Calculated properties

L10 MnIr (space group P4/mmm); PBE; mean atomic volume: 13.4 A^3/atom [expt.: volume = 13.53 Å³/atom (diffraction)]
monoclinic Fe<sub>3</sub>O<sub>4</sub>F (space group Cc); r²SCAN; mean atomic volume: 10.3 A^3/atom
EuRe2 (space group P63/mmc); r²SCAN; mean atomic volume: 18.9 A^3/atom
cubic Sc<sub>3</sub>TaC<sub>4</sub> (space group Pm-3m); r²SCAN; mean atomic volume: 12.0 A^3/atom
orthorhombic Mg<sub>2</sub>BeSe<sub>3</sub> (space group Imm2); r²SCAN; mean atomic volume: 23.0 A^3/atom
hexagonal TaOsIr (space group P6<sub>3</sub>/mmc); r²SCAN; mean atomic volume: 15.3 A^3/atom
rhombohedral Ni<sub>3</sub>OsO<sub>6</sub> (space group R3); r2SCAN+U; mean atomic volume: 10.1 A^3/atom
monoclinic Y<sub>2</sub>NiGe<sub>2</sub> (space group C2/m); r²SCAN; mean atomic volume: 19.7 A^3/atom
tetragonal Zr<sub>3</sub>Nb<sub>2</sub>Si<sub>4</sub> (space group P4<sub>1</sub>2<sub>1</sub>2); r²SCAN; mean atomic volume: 17.2 A^3/atom
Ir3Te6I2 (space group R-3); r²SCAN; mean atomic volume: 26.2 A^3/atom
trigonal actinium oxide (space group P-3m1); r2SCAN+rVV10; mean atomic volume: 18.1 A^3/atom [expt.: volume = 18.16 Å³/atom (diffraction)]
tetragonal Li<sub>3</sub>PO<sub>2</sub>F<sub>4</sub> (space group P-42<sub>1</sub>m); HSE06; mean atomic volume: 12.4 A^3/atom